{"compound": "ordered Mg0.5Zn0.5Te", "space_group": "P3m1", "system": "on the lattice of CdZnTe2", "method": "PBE", "mean nearest-neighbor separation [Å]": 2.742, "mean distance between the magnesium site and the 4 closest atoms [Å]": 2.813}
{"compound": "Ca1 Cu1 Mg1 S3", "space_group": "P-62c", "method": "PBE", "ΔHf [eV per atom]": -1.0}
{"compound": "LiNbO3-type MgSnO3", "method": "r2SCAN", "remark": "doubtful: it includes the strain energy of another functional's geometry", "total energy minus that of the R-3 configuration in which 25% of pairs are unlike [meV atom⁻¹]": -2.452}
{"compound": "ordered GaTe0.75Se0.25", "space_group": "P3m1", "method": "PET-MAD-S 1.6+D3(BJ) (machine-learned potential)", "cell volume per atom [Å³ per atom]": 29}
{"compound": "V1 Zr1", "space_group": "Pm-3m", "system": "+1.2% uniaxial strain along [001]", "method": "PBEsol", "theoretical band gap [eV]": 0.0}
{"compound": "As2 Ni4 Ti1", "space_group": "P42/mnm", "method": "PBEsol", "cell volume per atom [Å³ per atom]": 13}
{"compound": "Mo2 Te8 Ti1 W1", "space_group": "Pmm2", "system": "+3% biaxial strain in the (010) plane", "method": "rev-vdW-DF2", "d_max from W to its first coordination shell [Å]": 2.757, "lattice strain perpendicular to the (010) planes [%]": -2.059}
{"compound": "rock-salt VO", "space_group": "Fm-3m", "method": "PBEsol", "cell volume per atom [Å³ per atom]": 9, "measured": "volume = 8.57 Å³/atom (diffraction)"}
{"compound": "ordered Sn0.5Si1.5GeC", "space_group": "P3m1", "method": "LDA", "ΔHf [eV per atom]": 0.5}
{"compound": "NiIn3", "space_group": "P63/mmc", "method": "PBEsol", "cell volume per atom [Å³ per atom]": 23}
{"compound": "C4 Ti5 W3", "space_group": "R3m", "method": "vdW-DF-cx", "remark": "doubtful: it includes the strain energy of another functional's geometry", "ΔHf [eV per atom]": -0.5}
{"compound": "ordered Sc0.5Ga0.5N", "space_group": "R-3m", "method": "MACE-MPA-0 (machine-learned potential)", "bulk modulus B0 [GPa]": 195}
{"compound": "Bi2 Fe3 O9 Sb1", "space_group": "C2/m", "method": "PBE+U", "ΔHf [eV per atom]": -1.7}
{"compound": "Y2Sc2InN5", "space_group": "P1", "system": "P1 order with 63% unlike pairs", "method": "HSE03", "remark": "doubtful: it includes the strain energy of another functional's geometry", "energy relative to the ordered C2/m structure [meV atom⁻¹]": 5.516}
{"compound": "Ni3 Pd3 Rb4 S8", "space_group": "C2", "system": "+2% biaxial strain in the (001) plane", "method": "HSE06", "theoretical band gap [eV]": 2.3}
{"compound": "Ga3AlO6", "space_group": "R3", "system": "+2% biaxial strain in the (0001) plane", "method": "GW (G₀W₀@PBE)", "theoretical minimum direct energy gap [eV]": 4.497, "measured": "Al0.5Ga1.5O3 (alloy, monoclinic beta, C2/m): band gap = 5.15 eV (film, XPS energy loss onset)"}